First-principles data

Calculations on zinc monoxide (space group R3̄m, rhombohedral) (same cell size and shape as NiO) with DFT (PBEsol) (remark: doubtful) yield an elastic stiffness coefficient c11 of 422.2 GPa and an elastic stiffness coefficient c12 of 234.8 GPa.

Measurements on GaP (F-43m) find a volume of 20.24 Å³/atom (diffraction). Calculations on cubic gallium monophosphide with GFN1-xTB (tight binding) yield a cell volume per atom of 22.5 Å^3/atom.

With PET-MAD-S 1.6 (machine-learned potential), we obtain for silver aluminum tungsten oxide (AgAlW₂O₈) (space group C2/c, monoclinic) (remark: without LO-TO splitting) a highest Γ-point phonon frequency of 879 1/cm.

With WC, we obtain for intermetallic FeCo₂Ni₃ (space group C2/m, monoclinic) (pressurized to 20 GPa) a calculated bandgap of 0.00 eV.